Simulation summary

Calculations on the (0001) surface of NiSnSb (R-3m) (14.1 Å film) with DFT-LDA yield a surface energy σ of 0.6 J m-2.
When undoped PbS0.5Se0.5 (alloy, Fm-3m) is measured, the band gap is 0.33 eV (300 K). With r2SCAN meta-GGA, we obtain for a P(S) center (site 1 of 3) in ordered PbS0.5Se0.5 (#6) (site fraction 1/12) a calculated widest band gap in the vicinity of the Fermi level of 0.531 eV and a calculated ε(lowest unoccupied) − ε(highest occupied) of 0.000 eV.
Calculations on the (100) surface of WCo2Ni (I4/mmm) (9.0 Å film) with r2SCAN+rVV10 yield a vacuum work function of 4.9 eV.
Calculations on Mg6CrMnO8 (#123) with r2SCAN meta-GGA yield a N(E) within ~0.4 eV of EF of 0.092 states/eV per atom, a spin polarisation of the electronic states near the Fermi level of 19.06 % and a largest single-site spin moment (m_max) of 4.317 μB.
Calculations on a neutral S vacancy (site 8 of 9) in a sheet of W2Mo3S9Se (30-atom cell, from the pure elements) with PET-OMat-S (machine-learned potential) yield a formation energy E_f of 2.9 eV.
Calculations on Fr3Cu2AgSb2 (#12) with PET-MAD-S 1.6 (machine-learned potential) yield a cell volume per atom of 37 Å3/atom.
With HSE06 hybrid DFT, we obtain for a (010)-oriented surface of Rb2Cu2HfTe4 (#12) (8.3 Å thick) a calculated bandgap energy of 1.8 eV.
Calculations on a neutral C vacancy in HfZrCS (R3m) (28-atom cell) with HISS+SOC yield a N(E) within ~0.4 eV of EF of 0.249 states/eV per atom.